DFT results

## HgPbBaO2Br2 (space group Cm)
MACE-MPA-0+D3(BJ) (machine-learned potential) results
B_0: 35 GPa

## MoTaO4 (space group I41md)
PET-OMat-S (machine-learned potential) results
remark: doubtful: it relaxed to a cell whose proportions differ from the given one's by over 8%
B_0: 203 GPa

## OsMnVTa (space group I4/mmm)
MACE-MPA-0 (machine-learned potential) results
B_0: 255 GPa

## RhNi5Mo4Mg2 (space group I4/mmm)
MACE-MPA-0 (machine-learned potential) results
B_0: 155 GPa

## Zn3HgS3Se (space group P3m1)
PBEsol results
B_0: 69 GPa

## Ta2NbGa2 (space group P4/mbm)
SevenNet-l3i5 (machine-learned potential) results
B_0: 184 GPa

## Bi3In3Ni4 (space group Pm)
HSE06 results
B_0: 74 GPa

## Al2Ag2SO3 (space group C2)
MACE-MPA-0 (machine-learned potential) results
B_0: 74 GPa

## Zn2Pd12NbTa (space group I4/mmm)
HSE06 results
B_0: 181 GPa

## K4Pt2Te3Se (space group Cm)
PET-OMAD-S (machine-learned potential) results
B_0: 24 GPa

## La2Cu2Al3Ga3 (space group C2)
r2SCAN results
B_0: 88 GPa

## MgAs2 (space group Pna21)
PBEsol results
B_0: 45 GPa

## Sc4SbTeS2 (space group P2/m)
PET-MAD-S 1.6 (machine-learned potential) results
B_0: 80 GPa

## ZrIBr (space group Cm)
rVV10 results
B_0: 27 GPa

## ordered Ta0.5Nb0.5W2 (space group P-3m1)
PBEsol results
B_0: 279 GPa

## BaPtTe (space group Cmcm)
r2SCAN results
B_0: 62 GPa

## In2AgPSe2 (space group I-4m2)
MACE-MPA-0 (machine-learned potential) results
B_0: 46 GPa

## Zn3CdBe4Te8 (space group P3m1)
SevenNet-l3i5 (machine-learned potential) results
B_0: 42 GPa

## IrAsTe (space group P21/c)
PBEsol results
B_0: 147 GPa

## Ga5Co6Ge (space group Cmmm)
r2SCAN results
remark: doubtful
B_0: 188 GPa

## Sn2Si4CGe5 (space group R3)
PBEsol results
B_0: 76 GPa

## Ag4Pd4Pt (space group I4/mmm)
PET-OMAD-S (machine-learned potential) results
B_0: 158 GPa

## zinc germanium phosphide (space group C2)
HSE06 results
B_0: 84 GPa
experimental value: ZnGeP2 (I-42d): bulk modulus = 79 GPa (energy-dispersive x-ray diffraction in a diamond anvil cell)

## Nb3Cu2 (space group I4/mmm)
PET-MAD-S 1.6 (machine-learned potential) results
B_0: 148 GPa

## Pt9Pd3La2Sb2 (space group I4/mmm)
PET-MAD-S 1.6 (machine-learned potential) results
B_0: 152 GPa

## Hf4GePN2 (space group P-6m2)
PBEsol results
B_0: 193 GPa

## Hf2WAl3 (space group R-3m)
HSE06 results
B_0: 154 GPa

## In6AuNiCoPd (space group Pm)
PET-OMat-S (machine-learned potential) results
B_0: 84 GPa

## AgYSrSe3 (space group P21/m)
PBEsol results
B_0: 48 GPa

## Au2Ni (space group C2/m)
MACE-MPA-0 (machine-learned potential) results
B_0: 144 GPa

## ordered Zr0.5Ti2.5Sn (space group Pmm2)
PET-OMAD-S (machine-learned potential) results
B_0: 113 GPa

## BiPd12Y2Sb (space group I4/mmm)
PET-OMAD-S (machine-learned potential) results
B_0: 147 GPa